DFT results

Sn₂Pt₄MgSr [No. 166], +1.5% uniaxial strain along [0001]; r2SCAN; lattice constant a: 4.496 Å; lattice constant c: 27.98 Å; density: 11.49 g/cm³; mean distance to the nearest neighbour: 2.724 Å; shortest distance from Sr to its first shell of neighbours: 3.329 Å; longest distance from Sr to its first shell of neighbours: 3.867 Å
Au2In2Sb [P-3m1]; r2SCAN; lattice constant a: 4.455 Å; lattice constant c: 7.015 Å; density: 10.26 g/cm³; mean distance to the nearest neighbour: 2.813 Å; shortest distance from Au to its first shell of neighbours: 2.772 Å; longest distance from Au to its first shell of neighbours: 2.992 Å
Sn₃S₄Se₂, two-dimensional (2D) nanosheet; r2SCAN; lattice constant a: 3.729 Å; lattice constant b: 19.33 Å; mean distance to the nearest neighbour: 2.600 Å; height between the outermost atoms: 3.243 Å; shortest distance from Sn to its first shell of neighbours: 2.562 Å; longest distance from Sn to its first shell of neighbours: 2.702 Å
NdCoB4 [Pbam]; PBE; lattice constant a: 6.001 Å; lattice constant b: 11.63 Å; lattice constant c: 3.490 Å
BiScO₃ [No. 9], +0.75% uniaxial strain along [001]; PBEsol; lattice constant a: 9.820 Å; lattice constant b: 5.772 Å; lattice constant c: 10.10 Å; density: 7.400 g/cm³; mean distance to the nearest neighbour: 2.110 Å; shortest distance from Bi to its first shell of neighbours: 2.197 Å
GaCuDy₂ [No. 123], -2.25% uniaxial strain along [001]; PBEsol (remark: not the ground state); lattice constant a: 3.481 Å; lattice constant c: 6.897 Å; density: 9.107 g/cm³; mean distance to the nearest neighbour: 2.988 Å; shortest distance from Cu to its first shell of neighbours: 2.970 Å; longest distance from Cu to its first shell of neighbours: 2.970 Å
ordered MgS₀.₅Te₀.₅ [No. 26]; PBEsol; lattice constant a: 4.304 Å; lattice constant b: 7.399 Å; lattice constant c: 6.884 Å; density: 3.155 g/cm³; mean distance to the nearest neighbour: 2.535 Å
fergusonite lutetium orthotantalate [No. 15], +0.5% biaxial strain in the (001) plane; HSE06; lattice constant a: 6.957 Å; lattice constant b: 10.93 Å; lattice constant c: 5.029 Å; density: 9.666 g/cm³; mean distance to the nearest neighbour: 1.956 Å; shortest distance from O to its first shell of neighbours: 1.863 Å; vs observed: unstrained LuTaO4 (phase not stated): density 9.75 g/cm³
Sn₂CaS₃ [No. 164], at 3 GPa; HSE06; lattice constant a: 4.029 Å; lattice constant c: 9.961 Å; density: 4.432 g/cm³; mean distance to the nearest neighbour: 2.842 Å; shortest distance from Ca to its first shell of neighbours: 2.819 Å; longest distance from Ca to its first shell of neighbours: 2.819 Å
Ca2SnO4 [Pbam], +1.5% biaxial strain in the (010) plane; HSE06; lattice constant a: 5.833 Å; lattice constant b: 9.616 Å; lattice constant c: 3.315 Å; density: 4.695 g/cm³; mean distance to the nearest neighbour: 2.160 Å; shortest distance from O to its first shell of neighbours: 2.018 Å; vs observed: Ca2SnO4 (Pbam): a = 5.754, b = 9.702, c = 3.266 Å (diffraction, on the paper's own axes)
Gd2Mn2O7 [C2/m], -1.2% uniaxial strain along [100]; PBEsol; lattice constant a: 7.061 Å; lattice constant b: 9.102 Å; lattice constant c: 5.038 Å; density: 5.616 g/cm³; mean distance to the nearest neighbour: 1.855 Å; shortest distance from Gd to its first shell of neighbours: 2.262 Å
InAl₂As₃ [No. 36], -0.75% uniaxial strain along [001]; HSE06; lattice constant a: 12.32 Å; lattice constant b: 7.119 Å; lattice constant c: 6.691 Å; density: 4.453 g/cm³; mean distance to the nearest neighbour: 2.484 Å; shortest distance from In to its first shell of neighbours: 2.630 Å